Calculated properties

| Crystal | Space group | Case | Functional | Remark | Result | measured |
|---|---|---|---|---|---|---|
| Ga6PAs5 | #5 | - | DFT (LDA) | - | calculated minimum direct energy gap 0.385 eV | - |
| MnFeGe | Pmmn | +0.8% biaxial strain in the (001) plane | DFT-PBEsol | - | cell parameter a 3.154 Å; unit-cell edge length b 3.785 Å; length of lattice vector c 6.405 Å; density 7.966 g/cm3; mean nearest-neighbor separation 2.409 Å; smallest first-neighbour distance of iron 2.407 Å | - |
| Co-Ni-Pt-Cu compound Co4NiPt4Cu | #8 | - | DFT-PBEsol | - | mean atomic volume 13 A^3/atom | - |
| rock-salt TaC | Fm-3m | +1.6% uniaxial strain along [110], other dimensions held | DFT-HSE06 | - | near-Fermi-level density of states (DOS, window half-width ≈ 0.2 eV) 0.255 states/eV per atom; average band velocity magnitude at EF 11.76 10⁵ m/s; E_strained − E_unstrained 5.440 meV atom⁻¹; σ_uniaxial (tensile > 0) 9.781 GPa | - |
| L21 TiFe2Ga | - | - | DFT-r2SCAN | doubtful | near-Fermi-level density of states (DOS, window half-width ≈ 0.2 eV) 1.156 states/eV per atom; average band velocity magnitude at EF 2.050 10⁵ m/s; electron spin polarization in an energy window around EF -59.72 %; max. atomic spin moment ms 2.499 Bohr magnetons | - |
| Nb2CuCS2 | P3m1 | - | OFR2 | - | mean atomic volume 14 A^3/atom | - |
| Tl2MnSiS4 | #121 | fixed Tl2MnSiSe4 cell | DFT-r2SCAN | doubtful | hole conductivity effective mass (directional harmonic mean) 1.970 m_0 | - |
| Hf3Zr2CrN6 (hafnium zirconium chromium nitride) | #10 | under uniaxial strain of +2% in the [100] direction | DFT-PBEsol | - | first-shell N bond distance (max.) 2.333 Å; mean transverse strain ε_trans -0.488 % | - |
| Xe | #194 | pressure: 1.5 GPa | HSE06+BSE | - | lowest direct exciton binding energy 0.892 eV; lowest dipole-allowed exciton energy 6.606 eV; refractive index at 589 nm including excitonic effects 1.774 | Xe (solid, Fm-3m) at ambient pressure: exciton binding energy = 1 eV (single crystal, n=1 Frenkel exciton), refractive index = 1.49 (40 K) |
| Mg2SnTe4 (magnesium tin telluride) | #121 | - | DFT-PBEsol | - | mean atomic volume 35 A^3/atom | - |
| CaWS4 (calcium tungsten sulfide) | #13 | - | mBEEF | - | CBM effective mass 1.31 m_0 | - |
| Sc2AlBN4 | #187 | - | vdW-DF3-opt1 | doubtful: it includes the strain energy of another functional's geometry | ΔEf -1.0 eV/atom | - |
| PbB2O4 | Cccm | - | r2SCAN-L | - | CBM effective mass 1.04 m_0 | - |
| MoO3-II | #11 | under uniaxial strain of +3% in the [100] direction | r2SCAN+rVV10 | - | mean atomic volume 12 A^3/atom | unstrained MoO3 (Pnma): volume = 12.69 Å³/atom (diffraction) |
| Co-Pt compound Co2Pt7 | #162 | - | AM05 | - | magnetic moment per atom 0.7 μB per atom | - |
| Mo2Ru | P-3m1 | - | rVV10 | - | near-Fermi-level density of states (DOS, window half-width ≈ 0.2 eV) 1.211 states/eV per atom | - |
| COS | #160 | pressure: 4.5 GPa | rev-vdW-DF2 | without LO-TO splitting | ω_max(Γ) 1992 cm-1 | COS (R3m): highest zone-centre phonon = 2004 cm⁻¹ (film, 65 K, infrared transmission at normal incidence) |
| La-Y-Co-In compound LaY3Co2In2 | #8 | (001) plane strained biaxially by -1% | WC | - | near-Fermi-level density of states (DOS, window half-width ≈ 0.2 eV) 0.762 states/eV per atom | - |
| Sc-Fe-Co compound ScFeCo | #74 | - | DFT-r2SCAN | doubtful | length of lattice vector c 6.794 Å | - |
| Mn-Au-Cu compound MnAu3Cu | #15 | - | DFT-HSE06 | - | magnetic moment per atom 0.9 μB per atom | - |
| MgNdNi2P2 (magnesium neodymium nickel phosphide) | #164 | - | DFT-r2SCAN | doubtful: it relaxed to a cell whose proportions differ from the given one's by over 8% | near-Fermi-level density of states (DOS, window half-width ≈ 0.2 eV) 0.457 states/eV per atom; electron spin polarization in an energy window around EF 1.07 %; Hill shear modulus 50.84 GPa; VRH Young's modulus 130.6 GPa; C11 238.7 GPa; C12 100.0 GPa | - |
| BaPbGa4O8 (barium lead gallium oxide) | #6 | - | DFT-PBEsol | - | CBM effective mass 0.47 m_0 | - |
| BaLaMn2S5 (barium lanthanum manganese sulfide) | #123 | - | WC | - | mean atomic volume 22 A^3/atom | - |
| Mn-Pt-Fe compound Mn3Pt2Fe3 | #166 | pressure: 4.5 GPa | DFT-HSE06 | not the ground state; doubtful: the run may have ended in a false, metastable or unconverged electronic or spin state | near-Fermi-level density of states (DOS, window half-width ≈ 0.2 eV) 0.202 states/eV per atom; electron spin polarization in an energy window around EF 31.22 %; max. atomic spin moment ms 3.888 Bohr magnetons | - |
| MgZnO2 | C2/m | -3% biaxial strain in the (001) plane | rigid-ion Morse (force field) | - | mean atomic volume 9 A^3/atom | - |
| TaO2 | I41/a | - | MACE-MPA-0 (machine-learned potential) | without LO-TO splitting | ω_max(Γ) 669 cm-1 | - |
| RbAlBiH | P3m1 | - | DFT-PBEsol | - | hole conductivity effective mass (directional harmonic mean) 0.102 m_0; Hill shear modulus 15.06 GPa; VRH Young's modulus 37.40 GPa; C11 62.82 GPa; C12 19.75 GPa | - |
| In2B2Al3P7 | #160 | - | DFT-PBEsol | - | ΔEf -0.1 eV/atom | - |
| Ba-Mg-La-Ni compound BaMg2LaNi | #123 | - | DFT-r2SCAN | - | mean atomic volume 29 A^3/atom | - |
| Ru-Pt-Ag-Cu compound RuPt2AgCu4 | #166 | - | DFT-r2SCAN | - | near-Fermi-level density of states (DOS, window half-width ≈ 0.2 eV) 0.502 states/eV per atom; electron spin polarization in an energy window around EF -57.82 %; max. atomic spin moment ms 1.769 Bohr magnetons | - |
| TaAlGe (tantalum aluminum germanide) | #107 | fixed WAlGe cell | DFT-PBEsol | - | near-Fermi-level density of states (DOS, window half-width ≈ 0.2 eV) 0.772 states/eV per atom; average band velocity magnitude at EF 3.721 10⁵ m/s | - |
| HfPd2Se6 (hafnium palladium selenide) | #12 | - | rVV10 | - | mean atomic volume 24 A^3/atom | - |